Sc5AlN6 (P-3m1) by r2SCAN → volume 11 Å³ per atom
8H-ZnS (P63mc), -0.5% biaxial strain in the (10-10) plane by PBE → volume 20 Å³ per atom; vs expt.: unstrained ZnS (8-layer polytype, P63mc): volume = 19.71 Å³/atom (diffraction)
Ca3Ga8 (Immm), -1% isotropic strain within the (001) plane by PBEsol → volume 20 Å³ per atom
Mo2ZrN3 (P-3m1) by PBE (remark: doubtful) → lattice constant c 16.50 Å
Cs2AgBiCl6 (P4/mmm) by MACE-MPA-0 (machine-learned potential) → formation energy -1.4 eV per atom
InGaAlP3 (P3m1) by PBEsol (remark: doubtful) → static dielectric constant 13
Ca2TaSnO6 (P4/mmm) by PBE (remark: doubtful) → density of states within about 0.2 eV of the Fermi level 0.195 states/eV per atom
InGa2AlSb4 (Cm), +1.5% uniaxial strain along [100], other dimensions held by PBE → mean distance to the nearest neighbour 2.725 Å, shortest distance from Al to its first shell of neighbours 2.716 Å, longest distance from Al to its first shell of neighbours 2.735 Å